First-principles data

1. WMoC2 in P63/mmc, -0.75% biaxial strain in the (0001) plane: DFT (PBEsol) lattice parameter along the a axis 2.875 angstrom, unit-cell parameter c 11.38 angstrom, mass density 12.39 g cm⁻³, mean distance to the closest neighbouring atom 2.179 angstrom, shortest bond length from W to its first coordination sphere 2.200 angstrom, maximum distance from W to its first-shell neighbors 2.200 angstrom; vs experimental value: unstrained WMoC2 (hexagonal P6_3/mmc, P63/mmc): a = 2.907, c = 11.372 Å (ceramic, X-ray diffraction)
2. WO3 in Pm-3m, +1.2% uniaxial strain along [111]: DFT (PBE) (remark: without LO-TO splitting) ω<sub>max</sub>(Γ) 560 cm-1